| Compound | Space group | System | Functional | Result | experiment |
|---|---|---|---|---|---|
| Pt2Ni2GeSi | P-6m2 | - | MACE-MPA-0 (machine-learned potential) | stiffness matrix element C44 31.00 GPa | - |
| tetragonal LaAgPbSb | P4/nmm | - | PET-OMAD-S (machine-learned potential) | stiffness matrix element C44 12.37 GPa; Poisson's ratio (Hill) 0.362; longitudinal sound speed in the polycrystalline material 2.980 km s⁻¹; transverse wave speed cT in a polycrystalline solid 1.387 km s⁻¹; Debye temperature from elastic wave velocities 157.0 K | - |
| NbNi9In2 | P4/mmm | - | PET-OMat-S (machine-learned potential) | stiffness matrix element C44 99.36 GPa; Poisson's ratio (Hill) 0.305; longitudinal sound speed in the polycrystalline material 5.449 km s⁻¹; transverse wave speed cT in a polycrystalline solid 2.886 km s⁻¹; Debye temperature from elastic wave velocities 411.0 K | - |
| trigonal NbSi5C6 | P3m1 | - | PET-OMat-S (machine-learned potential) | stiffness matrix element C44 65.57 GPa | - |
| trigonal Si3Ge2Sn | P3m1 | - | LDA | stiffness matrix element C44 47.93 GPa; Poisson's ratio (Hill) 0.217; empirical-model Hv 8.098 GPa; longitudinal sound speed in the polycrystalline material 5.861 km s⁻¹; transverse wave speed cT in a polycrystalline solid 3.523 km s⁻¹; Debye temperature from elastic wave velocities 412.1 K | - |
| rhombohedral Sr2BN2I | R-3m | - | PET-OMAD-S (machine-learned potential) | stiffness matrix element C44 4.38 GPa; Poisson's ratio (Hill) 0.375; longitudinal sound speed in the polycrystalline material 3.767 km s⁻¹; transverse wave speed cT in a polycrystalline solid 1.684 km s⁻¹; Debye temperature from elastic wave velocities 199.9 K | - |
| trigonal CoNiCu | P3m1 | - | EAM (force field) | stiffness matrix element C44 60.00 GPa | - |
| trigonal TiTaNb2N4 | P3m1 | - | PET-MAD-S 1.6 (machine-learned potential) | stiffness matrix element C44 175.9 GPa; Poisson's ratio (Hill) 0.195; longitudinal sound speed in the polycrystalline material 7.304 km s⁻¹; transverse wave speed cT in a polycrystalline solid 4.498 km s⁻¹; Debye temperature from elastic wave velocities 677.8 K | - |
| fcc Ir | Fm-3m | - | r2SCAN | stiffness matrix element C44 273.0 GPa; Poisson's ratio (Hill) 0.242; longitudinal sound speed in the polycrystalline material 5.574 km s⁻¹; transverse wave speed cT in a polycrystalline solid 3.250 km s⁻¹; Debye temperature from elastic wave velocities 442.3 K | C44 = 256 GPa (single crystal, 300 K), Poisson's ratio = 0.262 (A1 (fcc)), longitudinal speed of sound = 5.38 km/s (298 K), transverse speed of sound = 3050 m/s (fcc), Debye temperature = 425 K (fcc, 0 K) |
| V4TiCN4 | P3m1 | - | SevenNet-l3i5 (machine-learned potential) | stiffness matrix element C44 117.5 GPa; Poisson's ratio (Hill) 0.296; longitudinal sound speed in the polycrystalline material 9.488 km s⁻¹; transverse wave speed cT in a polycrystalline solid 5.106 km s⁻¹; Debye temperature from elastic wave velocities 817.6 K | - |
| CuAu-ordered InGaP2 | P-4m2 | - | GFN1-xTB (tight binding) | stiffness matrix element C44 42.34 GPa; Poisson's ratio (Hill) 0.302; empirical-model Hv 4.974 GPa; longitudinal sound speed in the polycrystalline material 5.226 km s⁻¹; transverse wave speed cT in a polycrystalline solid 2.783 km s⁻¹; Debye temperature from elastic wave velocities 320.7 K | - |
| hexagonal Nb3S4 | P6_3/m | - | PET-MAD-S 1.6 (machine-learned potential) | stiffness matrix element C44 64.26 GPa; Poisson's ratio (Hill) 0.245; longitudinal sound speed in the polycrystalline material 5.612 km s⁻¹; transverse wave speed cT in a polycrystalline solid 3.263 km s⁻¹; Debye temperature from elastic wave velocities 400.1 K | - |
| ScYAlN3 | P3m1 | on the lattice of ScInAlN3 | PBEsol | stiffness matrix element C44 153.1 GPa | - |
| HgZn2STe2 | P3m1 | - | Stillinger-Weber (force field) | stiffness matrix element C44 20.53 GPa; Poisson's ratio (Hill) 0.351; longitudinal sound speed in the polycrystalline material 3.925 km s⁻¹; transverse wave speed cT in a polycrystalline solid 1.883 km s⁻¹; Debye temperature from elastic wave velocities 210.9 K | - |
| rhombohedral Nb2IrNiSi2 | R-3m | - | MACE-MPA-0 (machine-learned potential) | stiffness matrix element C44 49.46 GPa; Poisson's ratio (Hill) 0.361; longitudinal sound speed in the polycrystalline material 4.769 km s⁻¹; transverse wave speed cT in a polycrystalline solid 2.222 km s⁻¹; Debye temperature from elastic wave velocities 293.2 K | - |
| trigonal TaSi2C3 | P3m1 | - | PET-OMat-S (machine-learned potential) | stiffness matrix element C44 36.48 GPa | - |
| hexagonal Na6SbBi | P-6m2 | on the lattice of Na6AsBi | SevenNet-0 (machine-learned potential) | stiffness matrix element C44 6.67 GPa; Poisson's ratio (Hill) 0.337; longitudinal sound speed in the polycrystalline material 3.094 km s⁻¹; transverse wave speed cT in a polycrystalline solid 1.534 km s⁻¹; Debye temperature from elastic wave velocities 167.1 K | - |
| tetragonal Sc2O2Se | I4/mmm | - | MACE-MPA-0 (machine-learned potential) | stiffness matrix element C44 4.16 GPa | - |
| trigonal ordered HgS0.25Se0.5Te0.25 | P3m1 | - | Stillinger-Weber (force field) | stiffness matrix element C44 16.50 GPa; Poisson's ratio (Hill) 0.348; longitudinal sound speed in the polycrystalline material 3.013 km s⁻¹; transverse wave speed cT in a polycrystalline solid 1.456 km s⁻¹; Debye temperature from elastic wave velocities 159.3 K | - |
| hexagonal B2NP | P-6m2 | - | LDA | stiffness matrix element C44 9.81 GPa; Poisson's ratio (Hill) 0.277 | - |
| CuPt-ordered GaP0.5As0.5 | - | on the lattice of Al2PAs | MACE-MPA-0 (machine-learned potential) | stiffness matrix element C44 36.67 GPa; Poisson's ratio (Hill) 0.281; longitudinal sound speed in the polycrystalline material 5.350 km s⁻¹; transverse wave speed cT in a polycrystalline solid 2.955 km s⁻¹; Debye temperature from elastic wave velocities 350.2 K | - |
| CdMgSeTe | P4/mmm | - | PET-OMAD-S (machine-learned potential) | stiffness matrix element C44 23.15 GPa; Poisson's ratio (Hill) 0.294; longitudinal sound speed in the polycrystalline material 4.094 km s⁻¹; transverse wave speed cT in a polycrystalline solid 2.212 km s⁻¹; Debye temperature from elastic wave velocities 254.5 K | - |
| tetragonal La2RuCuSb4 | P-4m2 | - | PET-OMat-S (machine-learned potential) | stiffness matrix element C44 13.80 GPa | - |
| trigonal ordered In0.5Ga0.25Al0.25As | P3m1 | - | PET-OMat-S (machine-learned potential) | stiffness matrix element C44 25.84 GPa | - |